DFT results

Compound & Symmetry & Case & expt. & Method & Volume [Å³/atom] \\
\hline
19H-SiC & P3m1 & - & volume 10.34 Å³/atom (diffraction) & GFN1-xTB (tight binding) & 11.3 \\
ordered Zr$_{0.5}$Ti$_{0.5}$O$_{2}$ & P2$_{1}$2$_{1}$2, No. 18 & biaxially strained by -1% in the (010) plane & - & rigid-ion Morse (force field) & 11.4 \\
TaSbO$_{5}$ & Cmcm, No. 63 & - & - & DFT-PBE & 18.8 \\
wurtzite GaN & P63mc & - & volume 11.52 Å³/atom (diffraction) & DFT-PBE & 11.8 \\
Cs2Rb2Fe3O5 & P-1 & - & - & PBE+U & 22.2 \\
Cs2PdBr3Cl & Amm2 & - & - & DFT (r2SCAN) & 41.3 \\
eskolaite (Cr$_{2}$O$_{3}$) & - & uniaxially strained by +1.5% along [11-20] & unstrained Cr2O3 (R-3c): volume 9.62 Å³/atom (diffraction) & DFT-PBEsol & 9.3 \\
2H-SnS2 & P-3m1 & -3.6% uniaxial strain along [1-100] & - & PET-OMAD-S+D3(BJ) (machine-learned potential) & 20.7 \\